Computed values

Formula & Symmetry & Method & Mean atomic volume [A^3/atom] & experiment \\
\hline
Li2 N2 O1 Ti2 & #160 & r2SCAN & 9 & - \\
Cd2 In1 Li1 Te4 & #121 & r2SCAN+rVV10 & 34 & - \\
H3 Na1 S1 Se1 & #9 & rev-vdW-DF2 & 18 & - \\
Al1 Ga2 Zr1 & #139 & r2SCAN & 17 & - \\
C2 Fe2 Th1 & #139 & r2SCAN & 12 & - \\
Nb1 P2 & #12 & r2SCAN & 16 & - \\
Be3 Ir3 Pt1 Tc1 & #139 & r2SCAN & 12 & - \\
Cu1 P1 Zn1 & #216 & HSE06 & 15 & - \\
TlSe-type TlInS2 & I4/mcm & r2SCAN+rVV10 & 25 & TlInS2 (P63/mmc): volume 23.43 Å³/atom (diffraction) \\
ZnSc2O4 & R3m & r2SCAN & 12 & - \\
Al3 F12 K1 Na2 & #12 & r2SCAN & 14 & - \\
H3 Mg2 Ni2 & #166 & r2SCAN & 9 & - \\
alpha-BaSn(PO$_{4}$)$_{2}$ & - & r2SCAN & 14 & volume 14.13 Å³/atom (293 K, diffraction) \\
CaMgGe & P4/nmm & r2SCAN+rVV10 & 23 & - \\
Br1 Cl5 Cs2 & #10 & r2SCAN+rVV10 & 31 & - \\
Ba1 Ge2 Hg1 Se6 & #1 & PBE & 30 & - \\
Sr3CaNb2O9 & P-3c1 & r2SCAN & 14 & - \\
La1 N4 Os2 Sr1 & #139 & r2SCAN & 14 & - \\
Al1 O3 Sc1 & #161 & r2SCAN & 10 & Al1 O3 Sc1 (Pnma): volume 9.30 Å³/atom (283 K, diffraction) \\
Ca1 Mg3 Pd2 & #191 & PBEsol & 20 & - \\
CaMgPb4H2 & P4mm & r2SCAN & 22 & - \\
TbOCl & R-3m & r2SCAN+rVV10 & 19 & - \\
beta-tin-type InSb & - & r2SCAN & 28 & InSb (F-43m): volume 34.12 Å³/atom (diffraction) \\
orthorhombic perovskite MgGeO$_{3}$ & - & r2SCAN & 9 & MgGeO3 (C2/c): volume 10.88 Å³/atom (293 K, diffraction) \\